First-principles data

Co2CuNaO4 in #164
functional: r2SCANh
calculated direct gap E_g^dir: 2.86 eV
crystallographic density D_x: 5.89 g/cc

CsCl-type RhTi
functional: DFT (PBE)
ΔH_f: -0.7 eV per atom
experiment: RhTi (phase not stated): formation enthalpy -143 kJ/mol, or -0.741 eV/atom (calorimetry at 1400 K, high-temperature mixing calorimetry)

DyLiS2 in #166
functional: DFT (PBEsol)
remark: 4f levels left out
calculated bandgap energy: 1.7 eV

U2O3Cl4 in #12
functional: r2SCAN+rVV10
ΔH_f: -2.8 eV per atom

BaMoO3Cl2 in P1
functional: r2SCAN+rVV10
magnetic moment: 0.0 μ_B/atom

MnRbCs2Cl6 in #14
functional: r2SCAN+rVV10
V/N: 32 Å3/atom

CdZrAs2 in #115
functional: DFT (r2SCAN)
magnetic moment: 0.0 μ_B/atom

NaIr2Ge2 in I4/mmm
functional: DFT (r2SCAN)
magnetic moment: 0.0 μ_B/atom

Na3ZnO(PO4) in P21/c
functional: DFT (r2SCAN)
ΔH_f: -2.2 eV per atom

CuSbS2 in #62
functional: DFT (PBE)
ΔH_f: -0.2 eV per atom
experiment: formation enthalpy -126.9 kJ/mol (powder, 298 K, EMF with a Cu+ solid electrolyte)

ZnAgF4 in #14
functional: r2SCAN+rVV10
maximum spin polarization of the current over all directions: 0.0 %
maximum altermagnetic spin splitting: 0.00 eV
mean altermagnetic spin-splitting energy ⟨ΔE⟩: 0.000 eV
altermagnetic (AM) stabilisation energy ΔE = min(E_non-AM) − min(E_AM): -1.2 meV per magnetic atom

Cr2CCl2 in #164
functional: HSE06+D3
V/N: 14 Å3/atom